Compound & Symmetry & Theory & Cell volume per atom [A^3/atom] & measured \\
\hline
cubic Ag2O & - & HSE & 18.3 & volume 17.50 Å³/atom (diffraction) \\
Ta5VRu2 & I4/mmm, tetragonal & r²SCAN+rVV10 & 16.0 & - \\
TcH2 & P63mc & r²SCAN & 6.7 & - \\
Zr(SCN)2S & P1 & r²SCAN+rVV10 & 20.3 & - \\
Ru3Al2 & I4/mmm & r²SCAN & 13.3 & - \\
Ca2Pb & Pnma, orthorhombic & r²SCAN+rVV10 & 32.0 & - \\
Na2LuScO4 & R-3m, rhombohedral & r²SCAN & 12.3 & - \\
K3NaNi2Se4 & Pmm2, orthorhombic & r²SCAN+rVV10 & 24.0 & - \\
Cs2HgI4 & I4/mmm, tetragonal & r²SCAN & 49.6 & Cs2HgI4 (P21): volume 50.80 Å³/atom (diffraction) \\
ZnBeS2 & I-42d, tetragonal & r²SCAN & 16.8 & - \\
CsGa2Ge3SiTe2 & Amm2, orthorhombic & r²SCAN & 28.3 & - \\
CsAgMoO4 & I-4, tetragonal & r²SCAN & 22.0 & - \\
ScTcB2 & I4_1md, tetragonal & r²SCAN & 10.9 & - \\
AgPTe2 & R-3m, rhombohedral & r²SCAN+rVV10 & 23.8 & - \\
CsCuBr2 & I-4m2, tetragonal & r²SCAN+rVV10 & 29.7 & - \\
Na4LiMg2AlF12 & R3, rhombohedral & r²SCAN & 10.9 & - \\